Within DFT (LDA), an In atom occupying a Sn lattice site in romarchite (SnO) (1 of 16 replaced) is found to have a density of states N(E) averaged over approximately E_F ± 0.4 eV of 0.096 states/eV per atom. A 2D slab of GeSSe (P3m1) (number of layers: 2) was studied in PBE+D3(BJ), where its energy of cleavage equals 0.38 J/m2. Within DFT-PBEsol, the (010) face of TiIrO4 (P2_1/c) (4.6 Å thick film) is found to have a surface energy γ of 1.50 J/m2. Within optB88-vdW, the (10-10) face of hexagonal InN (12.4 Å thick film) is found to have an electron affinity χ of 4.99 eV. In experiments on InN (P63mc), the electron affinity is 5.7 eV. The (110) face of Cs2NaScF6 (Fm-3m) (9.1 Å thick film) was studied in SevenNet-l3i5+D3(BJ) (machine-learned potential), where its surface energy γ equals 0.50 J/m2. The (11-20) face of LiPd (P-6m2) (8.2 Å thick film) was studied in LDA (VWN) (remark: doubtful: it includes the strain energy of another functional's geometry), where its surface energy γ equals 1.53 J/m2. Within PET-OMat-S (machine-learned potential), the (100) face of ordered Zr0.5Ti0.5Si (Pmn2_1) (7.5 Å thick film) is found to have a surface energy γ of 1.81 J/m2. A neutral Cr vacancy (6-fold site) in a sheet of Cr3AlO4Cl4 (24-atom cell) was studied in DFT (LDA) (remark: doubtful), where its WF equals 6.19 eV. ordered TaAs0.5P0.5 (Imm2) was studied in revPBE, where its density of states N(E) averaged over approximately E_F ± 0.2 eV equals 0.139 states/eV per atom. Within DFT-PBE, rock-salt CdSe is found to have a lattice parameter a of 5.748 Å. Within PBE+D3(BJ), BiAsSb2S2Te4 (Cm) is found to have a mean atomic volume of 28.7 Å³/atom. Within GFN1-xTB (tight binding), WSSe (Pm) (remark: doubtful: it relaxed to a cell whose proportions differ from the given one's by over 8%) is found to have a calculated maximum bandgap in the neighbourhood of the Fermi energy of 1.494 eV and a calculated electronic gap between occupied and empty levels of 1.494 eV. In the lab, WSSe (P3m1) shows an optical gap of 1.89 eV (film, 1 layer, 4 K, reflectance contrast and photoluminescence). Within r2SCAN+D4, the (001) face of B1 AlAs (13.1 Å thick film) (remark: doubtful) is found to have a density of states N(E) averaged over approximately E_F ± 0.2 eV of 0.342 states/eV per atom. Within DFT-PBEsol, the (010) face of TiVSi4 (Amm2) (5.2 Å thick film) (remark: doubtful: it includes the strain energy of another functional's geometry) is found to have a surface energy γ of 2.14 J/m2. InGa2N3 (P3m1) was studied in PBE0@PBE, where its calculated maximum bandgap in the neighbourhood of the Fermi energy equals 2.075 eV and its calculated electronic gap between occupied and empty levels equals 2.075 eV. Within DFT-PBE, Li2TaNbO6 (R-3) is found to have a lowest Γ-point phonon frequency excluding acoustic modes (imaginary reported as negative) of -113.8 cm⁻¹, an average high-frequency dielectric constant of 5.875, a static refractive index n(0) averaged over directions of 2.424 and a linear birefringence (e-ray index minus o-ray index) of 0.113. Zn2SiGeP4 (I-4) was studied in PET-OMat-S (machine-learned potential), where its bulk modulus equals 78 GPa. Within DFT-PBEsol, a Ga atom occupying a Ge lattice site in spinel Ni2GeO4 (1 of 4 replaced) is found to have a lattice parameter a of 8.192 Å, an average nearest-neighbor distance at the 4-coordinate dopant site of 1.880 Å and a change in cell volume per atom of -0.258 %. GaAlO3 (R-3c) was studied in DFT-PBEsol, where its isotropic shear modulus μ (Hill approximation) equals 103.3 GPa, its Hill-averaged Young's modulus equals 264.2 GPa, its elastic stiffness coefficient c11 equals 406.5 GPa, its elastic stiffness coefficient c12 equals 193.1 GPa, its elastic stiffness coefficient c13 equals 91.20 GPa and its elastic stiffness coefficient c33 equals 285.8 GPa. Within PBE+D3(BJ), a 2D slab of Sc2Sb2S3Te3 (Cm) (1L) is found to have an average nearest-neighbour interatomic distance of 2.654 Å, a z_max − z_min of the atomic positions of 7.231 Å, a lattice parameter a of 3.929 Å and a unit-cell parameter b of 7.030 Å. Within DFT (r2SCAN), the (100) surface of BaPtSi3 (I4mm) (4.4 Å film) is found to have a surface energy γ of 0.84 J/m2. The (10-10) surface of wurtzite GaP (P63mc) (13.4 Å film) was studied in DFT-PBE, where its surface energy γ equals 0.64 J/m2. When GaP (zinc-blende, F-43m) is measured, the surface energy is 1.9 J/m² ((110) face). A neutral Mn vacancy defect in LiMnAs (P4/nmm) (relative to the pure elements, supercell of 24 atoms) was studied in PET-OMat-S (machine-learned potential), where its defect formation enthalpy ΔH_f equals 0.54 eV. Within DFT-PBE, a Sb atom occupying a Si lattice site in willemite-II Si3N4 (I-43d) (doped with 8.33% antimony) (remark: doubtful: the moment doesn't fit the electron count, so bands are partly filled on this k-mesh) is found to have a total spin magnetic moment of the cell of 0.891 μ_B and a largest local spin magnetic moment μ_spin of 0.110 μ_B. The (010) face of YSc2AlN4 (Cm) (4.7 Å thick film) was studied in hybrid DFT (HSE06) (remark: doubtful: the step to a band edge, which was taken from another method's bands, may not hold here), where its calculated energy band gap equals 0.34 eV. Within DFT (r2SCAN), the (110) surface of Si2N2O (Cmc21) (18.8 Å film) is found to have a calculated energy band gap of 4.35 eV. Within DFT-PBEsol, the (110) face of Hf2ZrCN2 (I4mm) (9.1 Å thick film) is found to have an average nearest-neighbour interatomic distance of 2.184 Å, a geometric slab thickness excluding atomic radii of 6.960 Å and a separation of the closest pair of atoms of 2.078 Å. Within HSE06+D3(BJ)-ATM, YSc3InN5 (I4mm) is found to have a calculated maximum bandgap in the neighbourhood of the Fermi energy of 1.174 eV and a calculated electronic gap between occupied and empty levels of 1.174 eV. Within DFT (LDA), a sheet of BiNbS2Se2 (Pm) (3 layers) (remark: doubtful) is found to have an ionization potential of 5.61 eV. Within DFT (LDA), the (100) face of C54-TiSi2 (3.6 Å thick film) is found to have a density of states N(E) averaged over approximately E_F ± 0.2 eV of 0.656 states/eV per atom. The (100) surface of LiAgF2 (Pmn21) (9.4 Å film) was studied in HSE06@PBE, where its calculated lowest direct band-gap energy E_dir equals 3.278 eV. Within DFT (r2SCAN), InAlO3 (Cm) is found to have a conduction-band effective mass of 0.30 mₑ.